Simulation summary

| Crystal | Space group | Case | Theory | Remark | Result | measured |
|---|---|---|---|---|---|---|
| Pd | Fm-3m | - | PET-OMAD-S (machine-learned potential) | - | compression modulus 206 GPa | bulk modulus 180.8 GPa (298 K, isothermal) |
| cubic AlSb | - | +2.25% uniaxial strain along [111] | PET-OMat-S (machine-learned potential) | - | cell volume per atom 30.6 Å3/atom | unstrained AlSb (F-43m): volume 28.86 Å³/atom (diffraction) |
| half-Heusler LiAlSi | - | - | DFT (PBEsol) | without LO-TO splitting | highest-frequency Γ mode without LO–TO splitting 372 cm^-1 | - |
| Pb2SnS2Se | P-3m1 | - | PET-OMAD-S (machine-learned potential) | - | G_Hill 25.02 GPa; Hill-averaged Young's modulus 64.91 GPa; elastic tensor component C11 85.43 GPa; elastic tensor component C12 29.70 GPa; elastic tensor component C13 44.92 GPa; elastic tensor component C33 70.02 GPa | - |
| Li2Se | No. 225 | on the lattice of Li2S | DFT (PBE) | - | direction-averaged hole mass m_h (harmonic mean) 0.526 m_0 | - |
| TiMo | No. 221 | - | rev-vdW-DF2 | - | density of states within about 0.2 eV of the Fermi energy 1.713 states/eV per atom; ⟨v_F⟩ 4.204 10⁵ m/s | - |
| AuCu2 | No. 227 | - | DFT (PBE) | - | cell volume per atom 14.0 Å3/atom | - |
| Hf2Si | No. 140 | on the lattice of Ta2Si | r2SCAN meta-GGA | - | theoretical energy band gap 0.00 eV | - |
| NiAgAl | No. 107 | - | PET-OMat-S (machine-learned potential) | - | formation energy -0.24 eV per atom | - |
| InMgBi | No. 129 | - | DFT (PBEsol) | - | cell volume per atom 27.9 Å3/atom | - |
| TaN | No. 189 | +4.5% shear strain between [11-20] and [1-100] | r2SCAN meta-GGA | - | intrinsic resistivity at 300 K 11.8 μΩ-cm | unstrained TaN (ε, P-62m): resistivity 128 μΩ cm |
| TaMo3 | No. 65 | - | r2SCAN meta-GGA | - | cell volume per atom 16.2 Å3/atom | - |